DFT results

| compound | symmetry | theory | volume per atom [Å3/atom] | expt. |
|---|---|---|---|---|
| Pu₅Ru₃ | #140 | DFT (PBE) | 21 | volume = 20.83 Å³/atom (diffraction) |
| HgPb₅ | #189 | r2SCAN meta-GGA | 30 | - |
| KLi₂VS₄ | #121 | r2SCAN+rVV10 | 22 | - |
| BaIn₂Se₄ | #66 | DFT (PBE) | 33 | - |
| LuCrO₄ | #141 | r2SCAN meta-GGA | 13 | volume = 12.71 Å³/atom (diffraction) |
| PtI3Br | Cc | r2SCAN+rVV10 | 34 | - |
| BaSnS₃ | #62 | DFT (PBE) | 25 | - |
| Ba₂SrPb₂O₇ | #29 | r2SCAN meta-GGA | 16 | - |
| SiS₂ | #14 | rev-vdW-DF2 | 23 | SiS2 (I-42d): volume = 21.34 Å³/atom (diffraction) |
| cubic K2SeBr6 | Fm-3m | DFT (PBE) | 34 | volume = 30.91 Å³/atom (diffraction) |
| NaNbF₆ | #148 | r2SCAN meta-GGA | 17 | - |
| Hf(AsO₄)Cl | #11 | r2SCAN meta-GGA | 14 | - |
| Sc₄CoGe | #124 | r2SCAN meta-GGA | 20 | - |
| Cd₂UF₇ | #139 | r2SCAN meta-GGA | 13 | - |
| Ni₅CuP | #123 | r2SCAN meta-GGA | 11 | - |
| Sr₂VMoO₆ | #42 | r2SCAN+U | 12 | - |
| FeGe₂S₅ | #20 | r2SCAN meta-GGA | 22 | - |
| CsCr₃S₅ | #12 | DFT (PBE) | 20 | - |
| matlockite-type PbIF | - | r2SCAN+rVV10 | 26 | volume = 26.33 Å³/atom (293 K, diffraction) |
| KInTe₂ | #140 | r2SCAN+rVV10 | 34 | volume = 33.53 Å³/atom (diffraction) |
| SrEu(CO₃)₂ | #148 | r2SCAN meta-GGA | 14 | - |
| LaY₂C | #166 | DFT (PBE) | 27 | - |
| PbTiO₃ | #99 | vdW-DF-cx | 12 | volume = 12.67 Å³/atom (158 K, diffraction) |
| Ta₂VCo₃ | #194 | r2SCAN meta-GGA | 13 | - |
| NbOCl₂ | #12 | DFT (PBE) | 24 | - |
| (H3O)HSO4 | P1 | r2SCANh | 12 | (H3O)HSO4 (P21/c): volume = 9.63 Å³/atom (160 K, diffraction) |
| AlCrO₃ | #161 | r2SCAN+U | 9 | - |
| ordered CdHf₀.₅Ti₀.₅O₃ | #146 | DFT (PBE) | 13 | - |
| Sr₂MgAs₂ | #36 | r2SCAN+rVV10 | 28 | - |
| KNiAuF₆ | #119 | HSE06 hybrid DFT | 17 | - |
| KAl₂(BO₃)₂F | #155 | HSE06 hybrid DFT | 15 | - |
| Na₂Au₂In | #164 | r2SCAN meta-GGA | 23 | - |